Calculated properties

Crystal, Symmetry, Case, Theory, Remark, Result, observed
AgInMgSe3, Cm, -, PBE0, -, calculated smallest direct gap 1.856 eV, -
S3Se3Sn2Zr, P3m1, "uniaxially strained by +1.5% along [11-20], zero transverse strain", evGW0@r2SCAN, -, calculated smallest direct gap 2.162 eV, -
AlAs3Ga2, I-4m2, at a pressure of 0.5 GPa, HSE03, -, calculated smallest direct gap 1.648 eV, -
Sb2S2Se, R-3m, at 3 GPa, r2SCANh, -, calculated smallest direct gap 0.767 eV, "Sb2S2Se (alloy, Pnma): band gap = 1.42 eV (film, optical transmission)"
AsCd2ClI2Mg, Pm, -, DD-r2SCANH, -, calculated smallest direct gap 2.569 eV, -
Na2CdSnS4, I-4, -, DD-r2SCANH, -, calculated smallest direct gap 3.902 eV, -
In2Ga2P3As, Cmm2, on the lattice of In2Ga2P3Sb, HISS+SOC, -, calculated smallest direct gap 1.356 eV, -
AtBiS, P21/m, "uniaxially strained by +4.5% along [100], zero transverse strain", r2SCAN+rVV10, -, calculated smallest direct gap 1.855 eV, -
O5Ta2, C2/m, -, B1WC, doubtful: a label or description may not fit the structure that was computed, calculated smallest direct gap 4.683 eV, "O5Ta2 (Amm2): band gap = 4.0 eV (powder, diffuse reflectance)"
GePtS2Se2, Imm2, on the lattice of SnPtS2Se2, HSE06 hybrid DFT, -, calculated smallest direct gap 1.114 eV, -
As3Ga5PSb, Imm2, -, GGA-PBEsol, -, calculated smallest direct gap 0.270 eV, -
CN, Pnnm, "-4.5% biaxial strain in the (010) plane, other dimensions held", HSE06 hybrid DFT, -, "calculated smallest direct gap 6.801 eV; energy relative to the unstrained cell 97.88 meV/atom; mean in-plane stress, positive in tension -62.99 GPa", -